alpha-elemental nitrogen in Pa3̄, at 3 GPa by r²SCAN+D3(BJ) (remark: without LO-TO splitting) -> highest zone-center phonon frequency 2429 cm⁻¹ [expt.: N2 (Pa-3) at ambient pressure: highest zone-centre phonon 2328 cm⁻¹ (Raman)]
orthorhombic As₃Ga₂In₄N₃ in Pmm2 by HSE06 (remark: without LO-TO splitting) -> highest zone-center phonon frequency 494 cm⁻¹